Computed values

alpha-cristobalite SiO₂, (001) surface plane, 5.3 Å thin film by Vashishta (force field) => surface energy 0.33 J/m2; vs experimental value: SiO2 (amorphous): mean surface energy = 0.259 J/m² (296 K, heat of solution)
WC-type MoP by SevenNet-l3i5 (machine-learned potential) => volume 14.6 Å³/atom; vs experimental value: volume = 14.35 Å³/atom (diffraction)
monoclinic HfO₂, (010) surface plane, 7.7 Å thin film by HSE06@PBE => ionization energy 4.91 eV
Ba₂NaO₆Cl in Fm-3m by PBE+D3(BJ) => bulk modulus 96 GPa
Sn₂NiCo₂S₂ in C2/m by PBEsol => net magnetic moment 0.03 μB/atom
cubic perovskite ZrSrO₃ by LDA => mean electronic relative permittivity 4.627, long-wavelength refractive index (mean over directions) 2.151, birefringence (extraordinary less ordinary index) 0.000
TaTiGe₂Si₂ in F222, (110) surface plane, 6.3 Å thin film by PBEsol => work function 4.65 eV
TaSiC2 in R3m by PBE => lowest optical phonon at the zone centre (negative if imaginary) 140.2 cm⁻¹
InAl2P3 in Imm2, (010) surface, 5.9 Å film by PET-OMAD-S+D3(BJ) (machine-learned potential) => surface energy 1.30 J/m2
TiMoN2 in P3m1, O substituting for N (site 2 of 4), 6.25% O by PBE (remark: doubtful: the average over energy may be far from the value at the Fermi level itself, and can even change the other way) => density of states within about 0.4 eV of the Fermi level 0.504 states/eV per atom
Si₂CGe in P3m1, (11-20) surface plane, 6.8 Å thin film by PBEsol => electron affinity 4.39 eV
InAl2Sb3 in P3m1, (11-20) surface, 8.9 Å film by PET-MAD-S 1.6 (machine-learned potential) => surface energy 0.57 J/m2
AlIn₂NP₂ in P3m1, (11-20) surface plane, 3.8 Å thin film by PBEsol => ionization energy 5.62 eV
Si4N4SeO in Cm, neutral N vacancy (site 2 of 2), 30-atom cell by PBEsol => net spin moment of the cell 0.999 μB, largest spin moment on one atom 0.150 μB
ordered In₀.₄Al₀.₆As in C2 by HSE06@PBE => calculated widest gap near the Fermi level 1.468 eV, calculated gap between filled and empty levels 1.468 eV
CuGa₂ in Fm-3m, (110) surface plane, 10.2 Å thin film by PW91 => density of states within about 0.2 eV of the Fermi level 0.343 states/eV per atom
Cs5RbO2Br2 in I4/mmm by MACE-MPA-0 (machine-learned potential) => formation energy -1.36 eV/atom
CrB-type VB in Cmcm, (001) surface plane, 5.9 Å thin film by PW91 (remark: doubtful: it includes the strain energy of another functional's geometry) => surface energy 3.83 J/m2
C49 TiSi₂ by PBEsol => density of states within about 0.4 eV of the Fermi level 0.285 states/eV per atom
ordered Zr₀.₅Ti₀.₅Si₂ in Amm2, (010) surface plane, 5.4 Å thin film by PBE => surface energy 1.99 J/m2
Hf3Se5S, sheet by HSE06 => calculated band gap 1.43 eV
Si3C in R3m, (11-20) surface, 16.5 Å film by PET-OMAD-S (machine-learned potential) => surface energy 0.79 J/m2
Mo by PET-MAD-S 1.6 (machine-learned potential) => volume 15.8 Å³/atom; vs experimental value: volume = 15.57 Å³/atom (diffraction)
ScInAlN3 in P3m1 by mBJ => calculated widest gap near the Fermi level 2.664 eV, calculated gap between filled and empty levels 2.664 eV